DFT results

AM05 run on MoVN₂ [P3m1] (remark: doubtful: it includes the strain energy of another functional's geometry) finished: formation energy = -1.1 eV per atom
PBE+U run on Ni₄Mn₃BaO₁₂ [Im3̄] finished: volume = 10 Å³ per atom
PW91 run on SnAlAu₂ [P6̄m2], uniaxial [0001] strain of -0.75% finished: volume = 21 Å³ per atom
PW91 run on SnZrSe₄, 2D sheet finished: density of states within about 0.2 eV of the Fermi level = 0.191 states/eV per atom
LDA run on cubic GeTe [Fm-3m] (remark: doubtful: the gap is so narrow that the bands may be crossed or inverted) finished: calculated band gap = 0.1 eV; vs experimental value: GeTe (amorphous): optical gap 0.5 eV (300 K, photon energy where absorption coefficient is 100 cm-1, optical absorption)
MACE-MPA-0 (machine-learned potential) run on SnGe₂SeTe₂ [Imm2] finished: volume = 28 Å³ per atom
PBEsol run on GeSi2N4 [Pm] finished: calculated smallest direct gap = 3.586 eV
PBE run on ordered Hf₀.₅Zr₀.₅GeO₄ [I4̄] finished: electron effective mass = 0.82 electron masses
PBEsol run on chalcopyrite InCuTe₂ finished: lattice constant a = 6.182 Å, lattice constant c = 12.39 Å, density = 6.079 g/cm³, mean distance to the nearest neighbour = 2.620 Å, shortest distance from In to its first shell of neighbours = 2.817 Å, longest distance from In to its first shell of neighbours = 2.817 Å; vs experimental value: a = 6.179, c = 12.36 Å, density 6.1 g/cm³ (chalcopyrite)
PBE run on Ni₆PtFe [P4/mmm], uniaxial [110] strain of +3% finished: density of states within about 0.2 eV of the Fermi level = 1.265 states/eV per atom, spin polarisation near the Fermi level = -66.72 %, largest spin moment on one atom = 2.882 μB, energy relative to the unstrained cell = 7.293 meV/atom, uniaxial stress, positive in tension = 6.232 GPa
r2SCAN run on PdPtSi₂ [P2₁/m] finished: lowest optical phonon at the zone centre (negative if imaginary) = 56.83 cm⁻¹
LDA run on ReW₃Se₈ [P6̄m2], P = 1.5 GPa (remark: doubtful: the average over energy may be far from the value at the Fermi level itself, and can even change the other way) finished: density of states within about 0.4 eV of the Fermi level = 0.241 states/eV per atom